Simulation summary

Calculations on Ge₅Si₄Sn (space group R3m, #160) (-1% isotropic strain within the (0001) plane) with GFN1-xTB (tight binding) yield a volume of 24 Å³/atom.
Calculations on Fe₁₀TmV₂ (space group Immm, #71) with PBE yield a volume of 13 Å³/atom.
Calculations on LiF (space group Fm-3m) (at 10 GPa) with MACE-MPA-0 (machine-learned potential) yield a volume of 8 Å³/atom. When LiF (Fm-3m) at ambient pressure is measured, the volume is 8.17 Å³/atom (diffraction).
With PBEsol, we obtain for CuAu-ordered InGaSb2 (space group P-4m2) a volume of 32 Å³/atom.
With r2SCAN, we obtain for AgGaSSe (space group I2₁2₁2₁, #24) (-1% isotropic strain within the (001) plane) a volume of 23 Å³/atom.
Calculations on CsCl-type SnSb (space group Pm-3m) with SevenNet-0 (machine-learned potential) yield a volume of 28 Å³/atom. In experiments on SnSb (Fm-3m), the volume is 28.79 Å³/atom (diffraction).
Calculations on O₅SnW (space group Pmm2, #25) with MACE-MPA-0 (machine-learned potential) yield a volume of 15 Å³/atom.
Calculations on GaAlN2 (space group I-42d) with PBEsol yield a volume of 11 Å³/atom.